Crystal & Symmetry & Case & experiment & Theory & Remark & Result \\
\hline
SbS & P-3m1 & - & - & r2SCAN+D3(BJ) & - & lattice constant a 3.954 Å; lattice constant c 22.66 Å; density 4.996 g/cm³; mean distance to the nearest neighbour 2.734 Å \\
wurtzite BP & P63mc & -1.2% uniaxial strain along [0001] & unstrained BP (F-43m): volume 11.68 Å³/atom (diffraction) & SOGGA11 & - & volume 11.4 Å³/atom \\
AgCl$_6$IrRb$_2$ & I4/m & - & - & PBEsol & doubtful & static dielectric constant 9.0 \\
Be2CuScTe4 & I-42m & - & - & r2SCAN & - & electron effective mass 0.76 m_e \\